Crystal  Symmetry  System  measured  Theory  Remark  Result
CaCdF4  P4/mmm  (101) surface, 12.7 Å film  -  PBE0@PBE  -  ionization potential 10.1 eV
TiTa2NbC4  No. 160  -  -  DFT (PBE)  -  density of states within about 0.4 eV of the Fermi level 0.328 states/eV per atom
TaSTe  No. 160  ultrathin sheet, number of layers: 1  -  rVV10  doubtful  work function 5.0 eV
CoCu2S4  No. 74  -  -  DFT (PBEsol)  -  volume 15 Å³ per atom
Ga3AlN4  No. 8  (010) face, t_film = 7.9 Å  Ga3AlN4 (alloy, P63mc): band gap = 3.95 eV (film, 106 nm, 300 K, spectroscopic ellipsometry)  HSE06@PBE  -  calculated smallest direct gap 3.341 eV
YAlInN3  No. 156  (11-20) face, t_film = 4.8 Å  -  DFT (PBE)  -  electron affinity 3.4 eV
Ga2SeS  No. 31  (100) face, t_film = 3.7 Å  -  DFT-LDA  -  ionization potential 5.9 eV
epsilon-InSe  -  ultrathin sheet, 3L  -  PBE+D3(BJ)  -  cleavage energy 0.3 J/m²